First-principles data

When Cl substituting for Br (site 1 of 5) in CsHf2Br9 (P2/c) (5.56% Cl) is calculated with hybrid DFT (HSE06), the unit-cell parameter a is 10.60 Å, the b-axis length is 7.238 Å, the lattice parameter c is 13.54 Å, the average bond length at the dopant site (2 nearest neighbors) is 2.570 Å and the ΔV/V (per-atom volumes) is -0.719 %.

When Ba5CaSi12 (R3m) (middle pair) is calculated with DFT (PBEsol) (remark: doubtful: the result may have an error that comes from the set-up or the analysis), the pairwise interaction energy ΔE_int (positive = repulsive) is -0.033 eV.

We ran hybrid DFT (HSE06) on the (100) face of InAlS2 (I4/mcm, No. 140) (11.7 Å film) (remark: doubtful: it includes the strain energy of another functional's geometry) and found that its surface formation energy is 0.10 J m⁻².

When a neutral Au vacancy in La2AuAl7 (P4mm) (40-atom cell) is calculated with DFT (r2SCAN), the average outward displacement of the defect's nearest neighbors is -0.185 Å and the maximum change in position of a host atom is 0.205 Å.

When the (11-20) face of BaNiGe2 (R-3m, No. 166) (6.1 Å film) is calculated with HSEsol+SOC, the density of electronic states g(E) within roughly 0.2 eV on either side of the Fermi level is 0.472 states/eV per atom.

When the (110) face of TaPt (P4/nmm, No. 129) (14.2 Å film) is calculated with MACE-MPA-0 (machine-learned potential), the surface formation energy is 1.81 J m⁻².

We ran DFT (r2SCAN) on Mg3Ni2In2 (R-3m, No. 166) and found that its density of electronic states g(E) within roughly 0.2 eV on either side of the Fermi level is 0.318 states/eV per atom.

When the (101) face of Ti2TaNi2Al5 (P4/mbm, No. 127) (7.1 Å film) is calculated with vdW-DF2, the density of electronic states g(E) within roughly 0.2 eV on either side of the Fermi level is 0.841 states/eV per atom.

We ran HSE03 on the (11-20) surface of CoCu5Sn6 (R-3) (7.0 Å film) (remark: doubtful: it includes the strain energy of another functional's geometry) and found that its surface formation energy is 0.98 J m⁻².

We ran r²SCAN+SOC on SrPd2Ga (P6_3/mmc, No. 194) and found that its density of electronic states g(E) within roughly 0.4 eV on either side of the Fermi level is 0.434 states/eV per atom.

When Mg2NiCoSb2 (Ibam, No. 72) is calculated with DFT (PBEsol), the magnetic moment per atom is 0.15 μB per atom.

We ran DFT (PBEsol) on the point defect Se_V (4-fold site) in beta-V2O5 (P2_1/m, No. 11) (1 in 8) and found that its total magnetization of the cell is 0.997 Bohr magnetons and its maximum spin magnetic moment on a single atom is 0.145 Bohr magnetons.

When AgAuIn2Te8 (P-1, No. 2) is calculated with DFT (r2SCAN), the density is 7.065 g cm⁻³, the mean nearest-neighbor separation is 2.807 Å, the unit-cell parameter a is 6.783 Å, the b-axis length is 7.317 Å, the lattice parameter c is 8.659 Å and the Au–neighbour distance averaged over the 6 closest atoms is 2.956 Å.

We ran DFT (PBEsol) on the (0001) face of Fe2Co3 (R-3m, No. 166) (10.1 Å film) (remark: not the ground state) and found that its surface formation energy is 2.72 J m⁻².

We ran DFT (PBEsol) on Zn substituting for Co in Sc2Co3Pt (R-3m) (8.33% Zn) and found that its density of electronic states g(E) within roughly 0.4 eV on either side of the Fermi level is 0.998 states/eV per atom, its spin polarisation of the electronic states near the Fermi level is -30.98 %, its total magnetization of the cell is 8.866 Bohr magnetons and its maximum spin magnetic moment on a single atom is 1.093 Bohr magnetons.

As measured, MoSi2 (I4/mmm) has a work function of 4.73 eV. When the (001) face of MoSi2 (Pnma, No. 62) (16.7 Å film) is calculated with DFT (PBEsol), the E_vac − EF is 3.80 eV.

Experiment gives SrP2 (P21/c) a band gap of 1.3 eV (UV-vis spectroscopy). When SrP2 (P21/c) is calculated with DFT (PBEsol), the calculated band gap is 0.57 eV.

We ran DFT (r2SCAN) on Mg7Y3Ru (P6_3/mmc, No. 194) and found that its density of electronic states g(E) within roughly 0.4 eV on either side of the Fermi level is 0.600 states/eV per atom.

We ran hybrid DFT (HSE06) on the point defect Pb_Ga in Ti3Ga2O (P4_132, No. 213) (1 in 8) and found that its ΔE_sub is 2.23 eV.

When the (110) face of CrRh (P4/mmm, No. 123) (7.4 Å film) is calculated with DFT (r2SCAN), the magnetic moment per atom is 1.75 μB per atom.

When ScHfZr2 (Pnma, No. 62) is calculated with hybrid DFT (HSE06), the density of electronic states g(E) within roughly 0.4 eV on either side of the Fermi level is 0.650 states/eV per atom.

We ran hybrid DFT (HSE06) on a (100)-oriented film of Ca2Cu2Ga (about 8 Å thick, with Mg for the outermost Ca) and found that its density of electronic states g(E) within roughly 0.2 eV on either side of the Fermi level is 0.396 states/eV per atom.

We ran DD-RSH-CAM on Sr2CaPbSe4 (P2/m, No. 10) and found that its calculated largest energy gap near the Fermi level is 3.367 eV and its calculated gap between the highest occupied and lowest unoccupied levels is 3.367 eV.

When the neutral point defect Br_Os in K2OsBr6 (Fm-3m, No. 225) (36-atom cell) is calculated with DFT (r2SCAN), the density of electronic states g(E) within roughly 0.4 eV on either side of the Fermi level is 0.481 states/eV per atom, the spin polarisation of the electronic states near the Fermi level is -53.54 %, the total magnetization of the cell is 6.808 Bohr magnetons and the maximum spin magnetic moment on a single atom is 1.694 Bohr magnetons.